Al5Co2MnPtAu (Pm) / DFT (PBEsol) / mean atomic volume: 13 Å³/atom
MgZnS2 (P-4m2) / DFT (PBEsol) / mean atomic volume: 21 Å³/atom
Sc2InN3 (P-3m1), -1% biaxial strain in the (10-10) plane / r2SCAN meta-GGA / mean atomic volume: 12 Å³/atom
WMoIrCoCu4 (Amm2), -0.5% biaxial strain in the (001) plane / DFT (PBEsol) / mean atomic volume: 13 Å³/atom
AgCuAl (R3m) / PET-OMAD-S (machine-learned potential) / mean atomic volume: 14 Å³/atom
Co3Au3O8 (R32) / PET-OMat-S (machine-learned potential) / mean atomic volume: 13 Å³/atom
Pb2SnNbO6 (P4/mmm), at 10 GPa / DFT-LDA / mean atomic volume: 12 Å³/atom
TiVGeSi3 (C2) / DFT (PBE) / mean atomic volume: 14 Å³/atom
BaSrOSe (P4/mmm), at 4 GPa / SevenNet-l3i5 (machine-learned potential) / mean atomic volume: 26 Å³/atom
Ge2CO2 (I-4m2), -2.4% biaxial strain in the (001) plane / PBE+D3(BJ) / mean atomic volume: 12 Å³/atom
MnFeCo2Ni4 (C2/m), -3.6% uniaxial strain along [001] / MEAM (force field) / mean atomic volume: 11 Å³/atom
NiZn5O6 (P3m1), -2% biaxial strain in the (0001) plane / rigid-ion Morse (force field) / mean atomic volume: 11 Å³/atom
WSn3O8 (Pmmm), +1% biaxial strain in the (100) plane / PET-OMAD-S (machine-learned potential) / mean atomic volume: 12 Å³/atom
In2GaAlS6 (P-6m2) / MACE-MPA-0 (machine-learned potential) / mean atomic volume: 21 Å³/atom
Fe2PtNi9 (P4/mmm), +1.5% biaxial strain in the (100) plane / DFT (PBEsol) / mean atomic volume: 11 Å³/atom
aluminum orthotantalate (AlTaO4) (P-4m2), at 6 GPa / DFT (PBEsol) / mean atomic volume: 9 Å³/atom; vs experimental value: AlTaO4 (C2/m) at ambient pressure: volume 11.73 Å³/atom (diffraction)
Cs2ZrF4Cl2 (P4/mmm) / PET-MAD-S 1.6 (machine-learned potential) (remark: doubtful: it relaxed to a cell whose proportions differ from the given one's by over 8%) / mean atomic volume: 25 Å³/atom
1T-stannic selenide (P-3m1) / rev-vdW-DF2 / mean atomic volume: 26 Å³/atom; vs experimental value: volume 25.74 Å³/atom (diffraction)
TiGeSi2O8 (P3m1), at 15 GPa / PET-OMAD-S (machine-learned potential) / mean atomic volume: 18 Å³/atom
tetragonal BaTiO3 (P4mm), -1% biaxial strain in the (001) plane / PBEsol+U / mean atomic volume: 13 Å³/atom; vs experimental value: unstrained BaTiO3 (P4mm): volume 12.86 Å³/atom (diffraction)
Hg4ZnSe5 (R3m), +1% uniaxial strain along [0001] / DFT (PBE) / mean atomic volume: 30 Å³/atom
TiRuSi (Pnma) / MACE-MPA-0 (machine-learned potential) (remark: doubtful: it relaxed to a cell whose proportions differ from the given one's by over 8%) / mean atomic volume: 15 Å³/atom; vs experimental value: TiRuSi (Ima2): volume 14.16 Å³/atom (diffraction)
cinnabar-type mercury(II) telluride, at 2 GPa / r2SCAN meta-GGA / mean atomic volume: 30 Å³/atom; vs experimental value: HgTe (F-43m) at ambient pressure: volume 34.01 Å³/atom (diffraction)
Pb3Ti2SnO9 (Cm), -0.75% biaxial strain in the (001) plane / MACE-MPA-0 (machine-learned potential) / mean atomic volume: 15 Å³/atom
Co2InSb (P21), at 4 GPa / MACE-MPA-0 (machine-learned potential) / mean atomic volume: 15 Å³/atom
ZrCuSiAs (P4/nmm), +1% biaxial strain in the (001) plane / r2SCAN meta-GGA / mean atomic volume: 16 Å³/atom
InAl3O6 (Cm) / MACE-MPA-0 (machine-learned potential) / mean atomic volume: 11 Å³/atom
PtCoFe6 (R-3m) / PET-OMat-S (machine-learned potential) / mean atomic volume: 12 Å³/atom
CuPt-ordered InGaSb2 / r2SCAN meta-GGA / mean atomic volume: 32 Å³/atom
WReTe4 (Cm) / DFT-LDA / mean atomic volume: 25 Å³/atom
silicon(IV) oxide (SiO2) (I41/amd) / DFT (PBE) / mean atomic volume: 9 Å³/atom; vs experimental value: SiO2 (P3221): volume 12.55 Å³/atom (diffraction)
lutetium disilicate (Lu2Si2O7) (Fd-3m) / r2SCAN meta-GGA / mean atomic volume: 10 Å³/atom; vs experimental value: Lu2Si2O7 (C2/m): volume 12.51 Å³/atom (293 K, diffraction)